Simulation summary

formula  symmetry  theory  result  expt.
Cu3Sc2GaO6  C2/m  DFT (PBEsol)  theoretical density 5.114 g/cm3; average nearest-neighbor distance ⟨d_NN⟩ 1.887 Å; lattice parameter a 5.430 Å; b-axis length 9.404 Å; unit cell dimension c 5.961 Å; lattice angle β of the conventional cell 107.8 deg  -
tetragonal MgK2I4  I4/mmm, tetragonal  r2SCAN meta-GGA  theoretical density 3.436 g/cm3; average nearest-neighbor distance ⟨d_NN⟩ 3.065 Å; lattice parameter a 5.786 Å; unit cell dimension c 17.61 Å; average I-site bond length (first coordination sphere) 2.897 Å  -
Ba2SO  P4/mmm  DFT (PBEsol)  theoretical density 4.970 g/cm3; average nearest-neighbor distance ⟨d_NN⟩ 2.997 Å; mean interatomic distance between sulfur and its 6 nearest neighbouring atoms 2.998 Å; mean interatomic distance between oxygen and its 6 nearest neighbouring atoms 2.998 Å  -
GaAl3Sb4  P3m1  DFT (PBEsol)  theoretical density 4.543 g/cm3; average nearest-neighbor distance ⟨d_NN⟩ 2.661 Å; lattice parameter a 4.340 Å; unit cell dimension c 14.29 Å; average distance from the Sb site to its 4 nearest neighbors 2.665 Å  -
Re3Ga  Pm-3n  r2SCAN meta-GGA  theoretical density 17.88 g/cm3; average nearest-neighbor distance ⟨d_NN⟩ 2.515 Å; lattice parameter a 4.887 Å; average distance from the Re site to its 14 nearest neighbors 2.840 Å  -
trigonal Zn2CaP2  P-3m1, trigonal  DFT (PBEsol)  theoretical density 4.171 g/cm3; average nearest-neighbor distance ⟨d_NN⟩ 2.506 Å; lattice parameter a 3.987 Å; unit cell dimension c 6.733 Å; average distance from the Zn site to its 4 nearest neighbors 2.432 Å  a = 4.038, c = 6.836 Å (CaAl2Si2 type, X-ray diffraction)
Ta3TiC4  Pm-3m  DFT (PBEsol)  theoretical density 12.36 g/cm3; average nearest-neighbor distance ⟨d_NN⟩ 2.206 Å; lattice parameter a 4.411 Å; mean interatomic distance between tantalum and its 6 nearest neighbouring atoms 2.206 Å; mean interatomic distance between titanium and its 6 nearest neighbouring atoms 2.206 Å  -
Ga4AsP3  P-43m  DFT (PBEsol)  theoretical density 4.481 g/cm3; average nearest-neighbor distance ⟨d_NN⟩ 2.371 Å; lattice parameter a 5.491 Å; mean interatomic distance between arsenic and its 4 nearest neighbouring atoms 2.420 Å; mean interatomic distance between phosphorus and its 4 nearest neighbouring atoms 2.364 Å  -
ScAlN2  R-3m  DFT (PBEsol)  theoretical density 4.252 g/cm3; average nearest-neighbor distance ⟨d_NN⟩ 2.111 Å; lattice parameter a 3.033 Å; unit cell dimension c 14.70 Å; average distance from the Al site to its 6 nearest neighbors 2.084 Å  -
tetragonal PbHgF4  P4/mmm, tetragonal  DFT (PBEsol)  theoretical density 8.629 g/cm3; average nearest-neighbor distance ⟨d_NN⟩ 2.446 Å; mean interatomic distance between lead and its 8 nearest neighbouring atoms 2.514 Å; mean interatomic distance between mercury and its 8 nearest neighbouring atoms 2.433 Å  -
monoclinic Sr3BaN2Br2  Pm, monoclinic  DFT (PBEsol)  theoretical density 4.886 g/cm3; average nearest-neighbor distance ⟨d_NN⟩ 2.771 Å; lattice parameter a 6.830 Å; b-axis length 3.933 Å; unit cell dimension c 7.780 Å; lattice angle β of the conventional cell 107.0 deg  -
hexagonal Al3BN4  P63mc, hexagonal  DFT (PBEsol)  theoretical density 3.322 g/cm3; average nearest-neighbor distance ⟨d_NN⟩ 1.700 Å; lattice parameter a 5.969 Å; unit cell dimension c 4.789 Å; mean interatomic distance between aluminum and its 4 nearest neighbouring atoms 1.887 Å; mean interatomic distance between boron and its 4 nearest neighbouring atoms 1.627 Å  -
tetragonal Co2IrNb  P4/mmm, tetragonal  DFT (PBEsol)  theoretical density 13.22 g/cm3; average nearest-neighbor distance ⟨d_NN⟩ 2.609 Å; lattice parameter a 3.716 Å; unit cell dimension c 3.664 Å; average distance from the Nb site to its 12 nearest neighbors 2.615 Å  -
B2 YMg  Pm-3m, cubic  DFT (PBEsol)  theoretical density 3.539 g/cm3; average nearest-neighbor distance ⟨d_NN⟩ 3.256 Å; lattice parameter a 3.759 Å; average distance from the Y site to its 8 nearest neighbors 3.256 Å  a = 3.797 Å (diffraction)
beta-cristobalite-type germanium(IV) oxide  I-42d, tetragonal  DFT (PBEsol)  theoretical density 3.594 g/cm3; average nearest-neighbor distance ⟨d_NN⟩ 1.754 Å; lattice parameter a 5.078 Å; unit cell dimension c 7.498 Å; average distance from the O site to its 2 nearest neighbors 1.754 Å  GeO2 (phase not stated): density 4.228 g/cm³ (298 K)
tetragonal GaAl2N3  I4/mmm, tetragonal  DFT (PBEsol)  theoretical density 5.292 g/cm3; average nearest-neighbor distance ⟨d_NN⟩ 2.027 Å; lattice parameter a 2.903 Å; unit cell dimension c 12.34 Å; average distance from the Al site to its 6 nearest neighbors 2.049 Å  -